Task: estimate the r²SCAN result for rruffite (Ca2Cu(AsO4)2·2H2O) (remark: the magnetic order is undecided).
Answer: largest atomic moment 0.72 μB, magnetisation 0.06 T and lead of parallel spins over the best other order 0.0 meV per magnetic atom

Q: What does r²SCAN give for InPt2Ce2 [#127]?
A: The density is 11.06 g/cm³, the energy above competing phases is 3 meV/atom, the cohesive energy is 5.46 eV/atom and the states at Fermi level is 1.40 per eV per atom.

Task: estimate the HSE result for AcSCl [#62].
Answer: calculated band gap 4.2 eV

When VO (Fm-3m) is measured, the volume is 8.57 Å³/atom (diffraction).
Q: What does r²SCAN+U+rVV10 give for vanadium(II) oxide (VO) [#63]?
A: The volume is 10 Å³/atom.

Q: What does r²SCANh give for VMnF6 [#148]?
A: The calculated band gap is 1.7 eV.

Task: estimate the r²SCAN+D4 result for Ge2O4HCl [#1].
Answer: magnetic moment 0.0 μB/atom

Task: estimate the r²SCAN+rVV10 result for Mg3TeSe2 [#44].
Answer: density 3.51 g/cm³, energy above competing phases 27 meV/atom and cohesive energy 3.52 eV/atom

Q: What does r²SCAN+U give for Na11HgMo4F22 [P-1]?
A: The density is 3.82 g/cm³.

Q: What does GGA-PBE give for Al8Ni4Y [#139]?
A: The density is 4.75 g/cm³, the energy above competing phases is 3 meV/atom, the cohesive energy is 4.49 eV/atom and the states at Fermi level is 0.36 per eV per atom.

Q: What does r²SCAN give for Hf4Co2Cd2In3 [P2/m]?
A: The density is 10.73 g/cm³, the energy above competing phases is 15 meV/atom, the cohesive energy is 4.28 eV/atom and the states at Fermi level is 0.54 per eV per atom.

Task: estimate the HSE result for ordered Cs0.75Li0.25Sn [#36].
Answer: calculated band gap 1.3 eV

Task: estimate the r²SCAN result for Li3ScIrO6 [C2].
Answer: density 5.17 g/cm³, energy above competing phases 54 meV/atom and cohesive energy 5.03 eV/atom

Task: estimate the r²SCAN+U result for TiCoLi4O6 [#12].
Answer: magnetic moment 0.0 μB/atom

Task: estimate the r²SCAN result for Os2BaO6 [#162].
Answer: density 7.43 g/cm³, energy above competing phases 33 meV/atom and cohesive energy 5.59 eV/atom

Task: estimate the r²SCAN result for Sc2LiGe2 [#127].
Answer: magnetic moment 0.0 μB/atom

Task: estimate the r²SCAN result for Ir2PmP2 [#129].
Answer: formation energy -1.1 eV/atom